Computed values

[PBE+D3(BJ)] ZrTiSn2Se8 (space group P2/m), on the lattice of ZrTiSn2S8: calculated band gap E_g = 0.00 eV
[B3PW91] BN (space group P-6m2): calculated band gap E_g = 6.03 eV; vs expt.: optical gap = 6.04 eV (deep-UV cryogenic micro-photoluminescence of the exciton)
[GFN1-xTB (tight binding)] GeSi₉ (space group R3m): calculated band gap E_g = 0.39 eV
[HSE06] GeSi7 (space group R3m), +1.6% biaxial strain in the (0001) plane: calculated band gap E_g = 1.03 eV
[LDA] PdPb₂ (space group I4/mcm), +1% biaxial strain in the (001) plane, other dimensions held: calculated band gap E_g = 0.00 eV; vs expt.: unstrained PdPb2 (C16, I4/mcm): band gap = 0 eV (a metal, no gap)
[HSE06] MnBi₂Te₄, sheet: calculated band gap E_g = 1.50 eV
[PBE0@PBE] HfSe2 (space group I-42d): calculated band gap E_g = 3.68 eV; vs expt.: HfSe2 (P-3m1): band gap = 1.24 eV (300 K, transmittance and thermoreflectance)
[WC] Sb₂GaP₃ (space group P-6m2): calculated band gap E_g = 0.00 eV
[GGA-PBEsol] Pd4GeSi (space group C2/m): calculated band gap E_g = 0.00 eV
[GW (G0W0@PBE)] zincblende CdS (space group F-43m): calculated band gap E_g = 1.94 eV; vs expt.: band gap = 2.42 eV (sphalerite, 298 K)
[r²SCAN0] NiSnI₆ (space group R3): calculated band gap E_g = 2.16 eV
[r²SCAN+rVV10] In₆PAs₅ (space group Cm), -4.5% biaxial strain in the (100) plane: calculated band gap E_g = 0.21 eV